According to GGA-PBE, CsLi5O3 in Pmma has a theoretical band gap of 3.0 eV. At the r2SCAN+D4 level, POCl2F in P21/c shows a magnetic moment of 0.0 μB per atom. At the r²SCAN level, BaBi2O4 in C2/m shows a formation energy of -1.7 eV per atom. According to GGA-PBE, In2VI4 in Pbam has a density of 4.67 g/cm³, an energy above competing phases of 35 meV/atom and a cohesive energy of 2.63 eV/atom. At the a learned potential, on a structure that the potential relaxed and DFT didn't level, RbLiO in R-3m shows a volume by a learned potential, on a structure that it relaxed and DFT didn't of 17.37 Å³ per atom, a formation energy by a learned potential, on a structure that it relaxed and DFT didn't of -1.409 eV per atom and an energy above rivals by a learned potential, on a structure that it relaxed and DFT didn't of 193 meV per atom. In experiments on RbLiO (Pnma), the volume is 17.11 Å³/atom (diffraction). According to PET-MAD, quasi-harmonic to first order (on a structure that the potential relaxed and DFT didn't), LuTh2H6 in I4/mmm has a mean linear thermal expansion at 300 K by a learned potential of 7.6 10⁻⁶/K, a mean Grüneisen parameter at 300 K by a learned potential of 1.11, a thermal expansion along a at 300 K by a learned potential of 17.8 10⁻⁶/K, a thermal expansion along b at 300 K by a learned potential of 17.8 10⁻⁶/K and a thermal expansion along c at 300 K by a learned potential of -12.9 10⁻⁶/K. At the r²SCAN level, ReIrSi3 in Pcca shows a density of 10.76 g/cm³, an energy above competing phases of 43 meV/atom and a cohesive energy of 6.24 eV/atom. At the r²SCAN level, AgFeCr4S8 in F-43m shows a density of 4.09 g/cm³, an energy above competing phases of -24 meV/atom and a cohesive energy of 4.12 eV/atom. According to r²SCAN, Li3SiBO5 in P21 has a magnetic moment of 0.0 μB per atom. According to r2SCAN+U, chromia (Cr2O3) in P6322 has a largest atomic moment of 2.44 μB, a magnetisation of 0.00 T and a lead of parallel spins over the best other order of -256 meV per magnetic atom. When Cr2O3 (R-3c) is measured, the ordered moment is 2.48 μB (for Cr, spherical neutron polarimetry). At the r2SCAN+U level, RbCoO2 in Pna21 shows a density of 4.44 g/cm³ and an energy above competing phases of 7 meV/atom. As measured, RbCoO2 (orthorhombic, Pbca) has a density of 4.46 g/cm³ (powder, directly measured, not X-ray density). At the HSEsol level, Ca2AsI in R-3m shows a theoretical least direct gap of 2.52 eV, a theoretical band gap with spin-orbit coupling of 2.03 eV, a density of 3.88 g/cm³ and an energy above competing phases of -36 meV/atom. At the r2SCAN+U level, RbKMnFe4O9 in P-1 shows a volume of 13 Å³ per atom. According to r2SCAN+rVV10, Cs2ScInBr6 in I4/m has a density of 4.07 g/cm³ and a cohesive energy of 3.51 eV/atom. According to r2SCAN+U+rVV10, KVWCl6 in P1 has a formation energy of -1.5 eV per atom. At the r2SCAN+rVV10 level, ytterbium oxychloride (YbOCl) in P4/nmm shows a density of 7.75 g/cm³, an energy above competing phases of 37 meV/atom and a cohesive energy of 5.25 eV/atom. According to GGA-PBE, Ba2La3As4 in R-3m (compare: mixture) has a band gap in PBE of 0.00 eV. At the HSE level, BaMg2Sb2 in P-3m1 shows a theoretical least direct gap of 2.11 eV. According to r²SCAN, Hf2Ta3C3N2 in I4/mmm has a formation energy of -1.2 eV per atom. At the HSE level, LiMnFeO3 in C2221 shows a theoretical least direct gap of 2.92 eV. According to an optimally tuned hybrid (PBE-based, with a spin-orbit correction), SrB2O3F2 in P21 has a theoretical excess of the least direct gap over the band gap, by the optimally tuned hybrid of 0.56 eV. According to r²SCAN, BaHgSn in P63/mmc has a volume of 34 Å³ per atom. Experiment gives it a volume of 33.17 Å³/atom (diffraction). At the r2SCAN+rVV10 level, TlBiCdTe3 in P63mc shows a density of 7.17 g/cm³, an energy above competing phases of 28 meV/atom and a cohesive energy of 2.66 eV/atom. According to r²SCAN, Cu5HgS4 in C2 has a density of 6.20 g/cm³, a cohesive energy of 3.40 eV/atom and a states at Fermi level of 0.328 per eV per atom.